First-principles data

cubic potassium antimonide | optB88-vdW | calculated band-gap energy 1.14 eV; vs observed: band gap = 1.4 eV (cubic, p-type)
gallium aluminum nitride Ga2AlN3 [P3m1, no. 156] | PBE0@PBE | calculated band-gap energy 4.29 eV; vs observed: Ga2AlN3 (alloy, P63mc): band gap = 4.09 eV (film, photoluminescence peak)
zabuyelite (lithium carbonate) [C2/c, no. 15], (001) slab, 5.6 Å thick layer | DFT (PBE) | calculated band-gap energy 4.98 eV; vs observed: bulk Li2CO3 (C2/c): optical gap = 7.5 eV (roughly, between 7.1 and 7.6 eV by the onset's assumed shape, at 295 K, by reflection electron energy loss spectroscopy)
ZnS, (10-10) film, about 10 Å thick, with O for the outermost S | DFT (PBEsol) | calculated band-gap energy 1.67 eV
GeSb2Se4 [R3m, no. 160] | DFT (LDA) | calculated band-gap energy 0.21 eV
SnSSe [Cm, no. 8], sheet, 2-layer slab | HSE06@PBE | calculated band-gap energy 1.50 eV; vs observed: SnSSe (alloy, P-3m1): band gap = 1.59 eV (nanostructure, diffuse reflectance)
mercury zinc selenide Hg4ZnSe5 [R3m, no. 160], (11-20) slab, 6.4 Å thick layer | r²SCAN+D3(BJ) | calculated band-gap energy 1.15 eV
NbCo2Al [P4/mmm], (110) surface, 7.8 Å film | DFT (r2SCAN) | calculated band-gap energy 0.00 eV
InS [P-6m2], sheet, 1 layer | r²SCAN+D3(BJ) | calculated band-gap energy 2.37 eV; vs observed: bulk InS (orthorhombic, Pnnm): band gap = 1.9 eV
zinc-blende magnesium telluride, (110) slab, 16.1 Å thick layer | rSCAN | calculated band-gap energy 2.93 eV; vs observed: bulk MgTe (F-43m): band gap = 3.5 eV (quoted in the Experimental column of Table 1)
WMoSe3S, sheet | r²SCAN+rVV10 | calculated band-gap energy 1.79 eV
Au-Ag compound Au2Ag [P-3m1, no. 164] | PBEsol+D3(BJ) | calculated band-gap energy 0.00 eV
lanthanum bismuth aluminum oxide LaBiAl2O6 [I-42m, no. 121], (100) slab, 5.4 Å thick layer | DFT (LDA) | calculated band-gap energy 3.13 eV
magnesium zirconium oxide MgZr2O5 [Cmcm, no. 63], (001) slab, 10.4 Å thick layer | HSE06@PBE | calculated band-gap energy 5.32 eV
manganese cobalt boride MnCoB4 [Pmm2, no. 25], (110) slab, 9.4 Å thick layer | DFT (PBEsol) | calculated band-gap energy 0.00 eV
hexagonal La2O3 [P-3m1], (0001) surface, 6.2 Å film | HSE06@PBE | calculated band-gap energy 5.40 eV; vs observed: bulk La2O3 (hexagonal, P-3m1): band gap = 5.8 eV